Computed values

crystal  space group  method  result  observed
Mo2N  I41/amd  DFT (PBE)  volume 12 Å³ per atom  volume = 11.76 Å³/atom (diffraction)
In₃Pt₂  P6₃/mmc, No. 194  DFT (r2SCAN)  density 11.37 g/cm³; energy above competing phases 66 meV/atom; cohesive energy 4.26 eV/atom; states at Fermi level 0.48 per eV per atom  -
CoFeNaAs₂  P4/nmm, No. 129  DFT (r2SCAN)  net moment 0.1 μB per atom  -
Be₃CuNa₂As₃  Imm2, No. 44  HSEsol  energy of formation -0.3 eV per atom  -